Calculated properties

At the r2SCAN level, a (103)-oriented surface of YCu2Si2 (space group I4/mmm, No. 139) shows a work function of 4.18 eV.

At the r2SCAN level, a (112)-oriented surface of CoNi (space group I41/amd, No. 141) shows a work function of 4.99 eV.

According to r2SCAN, a (001)-oriented surface of white tin (tin) has a work function of 4.18 eV. Experiment gives Sn (I41/amd) a work function of 4.42 eV.

At the r2SCAN+rVV10 level, the (201) surface of PdGeTe (space group P213) shows a work function of 4.68 eV.

At the PBEsol level, the (201) surface of Ta13Nb2 (space group P42/mnm) shows a work function of 4.02 eV.

According to r2SCAN, a (031)-oriented surface of WPt2 (space group Immm, No. 71) has a work function of 5.26 eV.

According to r2SCAN, a (01-18)-oriented surface of Li2InAl (space group R-3m, No. 166) has a work function of 3.94 eV.

According to r2SCAN+rVV10, the (010) surface of TiWO4 (space group P21/c) has a work function of 4.80 eV.

According to r2SCAN, the (10-10) surface of V3MoN4 (space group P63/mmc) has a work function of 4.85 eV.

According to r2SCAN+rVV10, a (012)-oriented surface of Sr14Ge11N6 (space group Pmmn, No. 59) has a work function of 2.85 eV.

According to r2SCAN, the (10-11) surface of Ti3N (space group P6322) has a work function of 3.18 eV.

According to r2SCAN, a (100)-oriented surface of K4In4Ge19 (space group P-43n, No. 218) has a work function of 3.68 eV.

At the r2SCAN+rVV10 level, the (101) surface of ZnGaAl2 (space group P4/mmm) shows a work function of 4.15 eV.

At the r2SCAN level, a (102)-oriented surface of Mn2GeSi (space group P21, No. 4) shows a work function of 4.40 eV.

At the r2SCAN level, a (131)-oriented surface of Hf6CN5 (space group C2/m, No. 12) shows a work function of 2.23 eV.

At the PBEsol level, a (01-12)-oriented surface of Sc7As4Te3 (space group R-3m, No. 166) shows a work function of 3.74 eV.

According to r2SCAN, the (010) surface of NbMo6N4 (space group C2/m) has a work function of 3.58 eV.

At the r2SCAN level, a (211)-oriented surface of B2 WMo shows a work function of 4.19 eV.

At the PBEsol level, a (13-41)-oriented surface of V3W (space group R-3m, No. 166) shows a work function of 4.35 eV.

According to r2SCAN, the (0001) surface of SnSb4As3 (space group P-3m1) has a work function of 4.28 eV.

According to r2SCAN, the (20-21) surface of SrCo2Al9 (space group P6/mmm) (no spin) has a work function of 4.19 eV.

According to r2SCAN+rVV10, a (210)-oriented surface of Ta5As4 (space group I4/m, No. 87) has a work function of 3.94 eV.

According to r2SCAN, a (100)-oriented surface of ScCo4Cd (space group F-43m, No. 216) has a work function of 4.27 eV.

At the r2SCAN level, a (116)-oriented surface of ScCuAl4 (space group P4/mmm, No. 123) shows a work function of 4.33 eV.